DFT results

Crystal & Space group & System & Theory & Remark & Top optical phonon [cm-1] & observed \\
\hline
Li$_{2}$CaTiO$_{4}$ & I$\bar{4}$2m, No. 121 & - & rigid-ion Morse (force field) & without LO-TO splitting & 729 & - \\
Y$_{2}$W$_{2}$Se$_{9}$ & P$\bar{1}$, No. 2 & - & PET-OMAD-S (machine-learned potential) & without LO-TO splitting & 301 & - \\
silver tetrathiotungstate (Ag$_{2}$WS$_{4}$) & I$\bar{4}$2m, No. 121 & cell parameters taken from Ag$_{2}$WSe$_{4}$ & BEEF-vdW & doubtful: it relaxed to a cell whose proportions differ from the given one's by over 8%; without LO-TO splitting & 431 & - \\
HgTl$_{2}$PbBr$_{4}$ & C2/m, No. 12 & - & r2SCAN & without LO-TO splitting & 126 & - \\
PbH$_{4}$ & C2/c, No. 15 & pressure: 8 GPa & r²SCAN+rVV10 & without LO-TO splitting & 4241 & - \\
RhPb$_{2}$ & I4/mcm, No. 140 & cell parameters taken from RhSn$_{2}$ & PET-OMAD-S (machine-learned potential) & without LO-TO splitting & 220 & - \\
rock-salt lead(II) telluride & - & +0.75% axial strain in the [110] direction & r2SCAN & without LO-TO splitting & 21 & unstrained PbTe (Fm-3m): highest zone-centre phonon 31.69 cm⁻¹ (300 K, zone-centre TO phonon) \\
MgSc2GeO6 & P-3m1 & +1.6% biaxial strain in the (0001) plane & r2SCAN & doubtful: differences from other cells or methods may come from unequal k-meshes, smearings or other settings; without LO-TO splitting & 781 & - \\
InPd & P6$_{3}$/mmc, No. 194 & - & MACE-MPA-0 (machine-learned potential) & without LO-TO splitting & 158 & - \\
LaInTe$_{2}$ & R3m, No. 160 & +2% axial strain in the [11$\bar{2}$0] direction & r2SCAN & without LO-TO splitting & 130 & - \\
YHf$_{2}$N$_{3}$ & P$\bar{3}$m1, No. 164 & -1% axial strain in the [0001] direction & SevenNet-0 (machine-learned potential) & without LO-TO splitting & 431 & - \\
Ba$_{3}$SrZn$_{2}$As$_{2}$Sb$_{2}$ & Pm, No. 6 & - & r2SCAN & without LO-TO splitting & 256 & - \\
Mo3Se4Te2 & P-3m1 & - & r²SCAN+rVV10 & without LO-TO splitting & 301 & - \\
MgAl$_{2}$Se$_{4}$ & R$\bar{3}$m, No. 166 & - & rev-vdW-DF2 & without LO-TO splitting & 461 & - \\
Pb$_{3}$Sn$_{2}$S$_{3}$Se$_{2}$ & R3m, No. 160 & pressure: 2 GPa & SevenNet-0 (machine-learned potential) & without LO-TO splitting & 224 & - \\
PMCA copper zinc tin sulfide & - & -3.6% (001) biaxial strain & r2SCAN & without LO-TO splitting & 347 & unstrained Cu2ZnSnS4 (I-4): highest zone-centre phonon 352 cm⁻¹ (single crystal, polarised Raman scattering) \\
Ta$_{5}$Co & C2/m, No. 12 & - & PBEsol & without LO-TO splitting & 195 & - \\
IrNiCu & I4mm, No. 107 & pressure: 10 GPa & PET-OMat-S (machine-learned potential) & without LO-TO splitting & 280 & - \\
CsKSe & F$\bar{4}$3m, No. 216 & - & PBEsol & without LO-TO splitting & 101 & - \\
Ag$_{3}$Cd$_{2}$BiO$_{6}$ & C2/m, No. 12 & -2% (010) biaxial strain & r2SCAN & without LO-TO splitting & 610 & - \\
Cd2PbS2Te & Imm2 & on the lattice of Cd2HgS2Te & PET-OMat-S+D3(BJ) (machine-learned potential) & without LO-TO splitting & 313 & - \\
Ta$_{3}$CuAl$_{2}$ & Pm, No. 6 & - & PBEsol & without LO-TO splitting & 355 & - \\
MgHg4STe4 & Imm2 & -1% uniaxial strain along [001] & PBEsol & without LO-TO splitting & 314 & - \\
ScPdAg4 & F-43m & - & PBEsol & without LO-TO splitting & 307 & - \\
chalcopyrite CuAlSe2 & I-42d & +1.5% uniaxial strain along [110] & PET-OMat-S (machine-learned potential) & without LO-TO splitting & 346 & - \\
Ga$_{3}$AlSbAs$_{3}$ & Amm2, No. 38 & - & r2SCAN & without LO-TO splitting & 339 & - \\
InAl4P4As & R3m & - & PET-MAD-S 1.6+D3(BJ) (machine-learned potential) & without LO-TO splitting & 479 & - \\
Li$_{2}$Al$_{2}$Se$_{3}$Te & C2, No. 5 & - & PET-MAD-S 1.6 (machine-learned potential) & without LO-TO splitting & 376 & - \\
orthorhombic MnPt₄Ti₂V & Cmmm, No. 65 & - & r2SCAN & without LO-TO splitting & 282 & - \\
SrLu$_{2}$S$_{2}$H$_{4}$ & I4/mmm, No. 139 & +0.5% axial strain in the [100] direction & HSE06 & without LO-TO splitting & 1131 & - \\
CaMg$_{5}$Se$_{6}$ & C2/m, No. 12 & +1% (100) biaxial strain & PBEsol & without LO-TO splitting & 310 & - \\
CuInSn & Ima2, No. 46 & - & PET-OMat-S (machine-learned potential) & without LO-TO splitting & 147 & - \\